Crystal, Space group, System, Functional, Volume per atom [Å³/atom], experiment
Mg2HgSSe2, "I-4m2, tetragonal", -, PBEsol+D3, 25.3, -
rock-salt calcium telluride, "Fm-3m, cubic", -, SCAN, 32.5, volume = 31.93 Å³/atom (diffraction)
cristobalite-type BAsO4, I-4, -, PET-OMAD-S (machine-learned potential), 11.6, volume = 11.26 Å³/atom (diffraction)
fcc titanium, -, at 4 GPa, MEAM (force field), 17.1, Ti (P63/mmc) at ambient pressure: volume = 17.66 Å³/atom (diffraction)